Computed values

With MACE-MPA-0+D3(BJ) (machine-learned potential), we obtain for Cu8SeO3 in F-43m an atomic volume of 15.0 Å3/atom.
With r²SCAN, we obtain for RuGe in Pm-3m an atomic volume of 13.6 Å3/atom.
Calculations on MgHfIr2 in Fm-3m with r²SCAN yield an atomic volume of 15.9 Å3/atom.
With r²SCAN+D3(BJ), we obtain for AgIr2CuAl4 in P4mm, No. 99 an atomic volume of 13.8 Å3/atom.
With optB88-vdW, we obtain for Al3P2As in Imm2, No. 44 an atomic volume of 21.6 Å3/atom.
Calculations on InGa2P3 in Cmc21, No. 36 with PBEsol yield an atomic volume of 21.7 Å3/atom.
Calculations on ordered RbLi2P0.5Sb0.5 in Pmm2, No. 25 with optPBE-vdW yield an atomic volume of 26.7 Å3/atom.
Calculations on LaSeBr in P4/nmm, No. 129 with rVV10 yield an atomic volume of 28.3 Å3/atom.
Calculations on ZrMoSi2 in Pmm2, No. 25 with PET-OMAD-S (machine-learned potential) yield an atomic volume of 16.2 Å3/atom.
Calculations on chalcopyrite zinc silicon nitride (+1% (110) biaxial strain) with PBEsol yield an atomic volume of 10.4 Å3/atom.
Calculations on TiMo2CN2 in I4mm with PBEsol yield an atomic volume of 10.1 Å3/atom.
With r²SCAN+SOC, we obtain for W3ZnCd2Al6 in Fmmm, No. 69 an atomic volume of 15.7 Å3/atom.
Calculations on TiZn2Si in P4/mmm (+1% biaxial strain in the (001) plane) with SOGGA yield an atomic volume of 13.9 Å3/atom.
With r²SCAN+rVV10, we obtain for N in P63/mmc (+1.5% uniaxial strain along [11-20]) an atomic volume of 19.3 Å3/atom.
Calculations on Zn2Pb3S3Se2 in R-3m with PET-MAD-S 1.6 (machine-learned potential) yield an atomic volume of 23.1 Å3/atom.
Calculations on Cd2PbS2Se in P1, No. 1 with PBEsol yield an atomic volume of 23.0 Å3/atom.
With MACE-MPA-0 (machine-learned potential), we obtain for Ba2ZnO3 in C2/c, No. 15 an atomic volume of 18.3 Å3/atom. Measurements on Ba2ZnO3 (C2/c) find a volume of 17.36 Å³/atom (diffraction).
With r²SCAN+rVV10, we obtain for ilmenite nickel titanate (under uniaxial strain of +3% in the [1-100] direction) (remark: not the ground state) an atomic volume of 10.0 Å3/atom. Experimentally, unstrained NiTiO3 (R-3) has a volume of 10.08 Å³/atom (diffraction).
With PET-OMAD-S (machine-learned potential), we obtain for In2BP3 in I-4m2, No. 119 an atomic volume of 20.0 Å3/atom.
With PBEsol, we obtain for Sc2HfN in Immm, No. 71 (+2.4% (001) biaxial strain) an atomic volume of 18.1 Å3/atom.
With PBEsol, we obtain for ordered Hg0.5Cd0.25Zn0.25Te in I-4, No. 82 an atomic volume of 32.6 Å3/atom.
Calculations on SrY2P in R-3m, No. 166 with optB88-vdW yield an atomic volume of 32.8 Å3/atom.
Calculations on Sc2HfPt2 in P-3m1, No. 164 with BLYP yield an atomic volume of 21.4 Å3/atom.
Calculations on Ti2IrSi5 in C222, No. 21 with rSCAN yield an atomic volume of 13.7 Å3/atom.
With LDA, we obtain for zirconium ditelluride in R-3m, No. 166 an atomic volume of 29.2 Å3/atom.
Calculations on ordered Cd0.5Zn0.5SnAs2 in I-4, No. 82 (under an applied pressure of 6 GPa) with r²SCAN yield an atomic volume of 24.6 Å3/atom.
With r²SCAN, we obtain for AlN in R3m (at 5 GPa) an atomic volume of 10.2 Å3/atom. As measured, AlN (P63mc) at ambient pressure has a volume of 10.43 Å³/atom (diffraction).
With r²SCAN, we obtain for Cd2ZrO4 in Pbam an atomic volume of 13.1 Å3/atom.
Calculations on RaPbSeO6 in P312, No. 149 with PBEsol yield an atomic volume of 16.1 Å3/atom.
Calculations on ordered GeS0.2Se0.6Te0.2 in I4mm, No. 107 with HISS yield an atomic volume of 23.3 Å3/atom.
Calculations on ScZrN in P-6m2 (+1.5% biaxial strain in the (11-20) plane) with MS-PBEl yield an atomic volume of 16.5 Å3/atom.
With rVV10, we obtain for PtTeBr2 in P21/m, No. 11 an atomic volume of 29.3 Å3/atom.